formula; space group; case; expt.; functional; remark; result
Rb5LiMoO6; P-4m2; no spin; -; r2SCAN meta-GGA; -; formation energy per atom -1.70 eV per atom
TlSrBiCl6; P3; -; -; r2SCAN+rVV10; -; net spin moment 0.00 μB per atom
HgCN2; P21/c; -; -; r2SCAN+D4; -; "calculated density 6.53 g/cc; energy above the lowest-energy combination of other phases 434 meV per atom"
NiAs-type BaO; P63/mmc; -; -; HSE06 hybrid DFT; -; V/N 21.0 Å3/atom
magnesium metasilicate ilmenite; -; -; MgSiO3 (phase not stated): static permittivity = 6 (ceramic, at 1 MHz); r2SCAN meta-GGA; -; low-frequency dielectric constant 9.2
Ag2CrO4; Pnma; -; band gap = 1.8 eV; DD-r2SCANH with spin-orbit coupling; -; calculated band gap E_g 2.47 eV
thallium indium bromide TlIn₃Br₄; No. 59; -; -; optB86b-vdW; -; "calculated density 5.60 g/cc; energy above the lowest-energy combination of other phases 5 meV per atom"
lithium strontium nitride LiSrN; No. 131; -; -; r2SCAN, of the electrons alone; -; "refractive index n 2.422; birefringence magnitude 0.226"
Zr₂Si₂AsTe; No. 99; -; -; r2SCAN+rVV10; -; formation energy per atom -0.87 eV per atom
niobium tin antimonide Nb₂SnSb₃; No. 42; -; -; DFT (PBEsol); -; "minimum eigenvalue of the electron-phonon resistivity tensor ρ_e-ph at 300 K 40.35 μΩ cm; resistivity anisotropy ρ_max/ρ_min 1.43; resistivity due to phonon scattering at 77 K, calculated with Ziman's formula 7.02 μΩ cm; temperature coefficient of the phonon-limited resistivity at 300 K 0.36 % per K; Drude relaxation time at 300 K 9.9 fs; plasma frequency (PBEsol) 3.30 eV"
LuNi2Si2; I4/mmm; -; -; r2SCAN meta-GGA; -; "calculated density 8.12 g/cc; energy above the lowest-energy combination of other phases -68 meV per atom; E_coh 5.44 eV per atom; density of states at the Fermi energy 0.59 per eV per atom"
GeBr₄ (germanium tetrabromide); No. 217; -; -; r2SCAN+rVV10; -; net spin moment 0.00 μB per atom
titanium indium nitride Ti₂InN; No. 194; -; -; r2SCAN+rVV10, from the Fermi surface; -; ⟨ω_p⟩ 3.32 eV
rhombohedral lanthanum aluminate; No. 167; temperature: 300, grain: 20; thermal conductivity = 9 W/(m K) (295 K); Boltzmann equation in PBEsol; -; "mean κ_L at 300 K (BTE, PBEsol) 8.01 W m⁻¹ K⁻¹; lowest directional κ_L at 300 K from the PBEsol phonon Boltzmann transport equation 7.36 W m⁻¹ K⁻¹; ratio of κ_ph in the most conductive direction to that in the least conductive (300 K, Boltzmann equation, PBEsol) 1.27; PBEsol-BTE average phonon linewidth normalized by frequency at 300 K 2.3 %; fraction of lattice thermal conductivity due to wave-like tunneling at 300 K from the Boltzmann transport equation with PBEsol 9 %; average lattice thermal conductivity for a grain size of 20 nm at 300 K (BTE, PBEsol) 5.77 W m⁻¹ K⁻¹"
Ti(SeO3)2; P-3; -; -; r2SCAN+rVV10; -; "calculated density 4.01 g/cc; energy above the lowest-energy combination of other phases 46 meV per atom; E_coh 4.68 eV per atom"
bismuth nickel titanium oxide Bi₂NiTiO₆; No. 14; -; -; r2SCAN+U; -; net spin moment 0.00 μB per atom
Zr₆OsPb₂ intermetallic; No. 63; -; -; r2SCAN meta-GGA; -; "largest atomic magnetic moment 0.27 μB; magnetic polarization J 0.00 T; abs((N_↑ − N_↓)/(N_↑ + N_↓)) at E_F 0.0 %; magnetic energy difference ΔE = E_other − E_FM (lowest-energy other order) -6 meV per magnetic atom"
Rb2MgSiS4; C2; -; -; r2SCAN meta-GGA; -; calculated minimum direct band gap 3.74 eV
MgInS2Br; R-3m; -; -; HSE06 hybrid DFT; -; calculated band gap E_g 2.58 eV
iron nickel phosphide FeNi₂P₂; No. 115; compare: mixture; -; PBEsol against the same mixture; -; PBEsol energy relative to the mixture of competing phases 98 meV per atom
Cu₄SeS₃; No. 166; -; -; r2SCAN+rVV10; -; "current spin polarization (I_maj − I_min)/(I_maj + I_min) 0.0 %; root-mean-square Fermi speed ⟨v_F²⟩^(1/2) 5.20 10⁵ m/s; lowest intraband plasma frequency over all polarization directions 1.39 eV; ρ_0λ 17.8 10⁻¹⁶ Ω m²; resistivity × electron MFP, best axis 12.5 10⁻¹⁶ Ω m²; resistivity scaling figure of merit ρ_0 × λ (worst axis) 127.8 10⁻¹⁶ Ω m²"
zirconium osmium antimonide Zr₁₄OsSb; No. 166; -; -; r2SCAN meta-GGA; the magnetic order is undecided; "largest atomic magnetic moment 0.32 μB; magnetic polarization J 0.00 T; abs((N_↑ − N_↓)/(N_↑ + N_↓)) at E_F 0.0 %; magnetic energy difference ΔE = E_other − E_FM (lowest-energy other order) -0.6 meV per magnetic atom"
stannite Cu2HgGeTe4; I-42m; -; -; HSE06 hybrid DFT; -; net spin moment 0.00 μB per atom
hafnium tantalum selenide Hf₂Ta₃Se₂; No. 139; -; -; r2SCAN meta-GGA; -; "current spin polarization (I_maj − I_min)/(I_maj + I_min) 0.0 %; lowest intraband plasma frequency over all polarization directions 1.90 eV; maximum plasma frequency over all directions 4.54 eV; ρ_0λ 14.8 10⁻¹⁶ Ω m²; resistivity × electron MFP, best axis 11.1 10⁻¹⁶ Ω m²; resistivity scaling figure of merit ρ_0 × λ (worst axis) 45.6 10⁻¹⁶ Ω m²"
Hf₃N₂S; No. 187; -; -; r2SCAN meta-GGA; -; "calculated density 12.41 g/cc; energy above the lowest-energy combination of other phases 153 meV per atom; E_coh 6.96 eV per atom; density of states at the Fermi energy 0.15 per eV per atom"
ZrTi₂Hg intermetallic; No. 131; wavelength: 633, thickness: 10; -; DFT (PBEsol); -; "b* value 4; CIELAB chroma 4; solar-weighted absorptance of a planar surface 34 %; light transmittance τ_v of a layer of thickness 10 nm under daylight illumination 23 %; photon-energy span of the hyperbolic band 0.00 eV; reflectivity difference ΔR between polarisations at λ = 633 nm 0 points"
Li₂NiAt₆; No. 162; -; -; r2SCAN meta-GGA; -; net spin moment 0.00 μB per atom
Bi2Te3-type indium(III) telluride; -; -; In2Te3 (F-43m): band gap = 1.0 eV (298 K); r2SCAN+rVV10; -; calculated band gap E_g 0.00 eV
yttrium aluminum silicide Y₂AlSi₃; No. 44; -; -; DFT (PBEsol); -; formation energy per atom -0.64 eV per atom
LiCaHg₂ intermetallic; No. 225; -; -; r2SCAN meta-GGA; -; calculated band gap E_g 0.00 eV
HfCuSn; P63mc; -; -; r2SCAN meta-GGA; -; net spin moment 0.00 μB per atom
NbSeBr; R3m; -; -; r2SCAN+D4; the magnetic order is undecided; net spin moment 0.17 μB per atom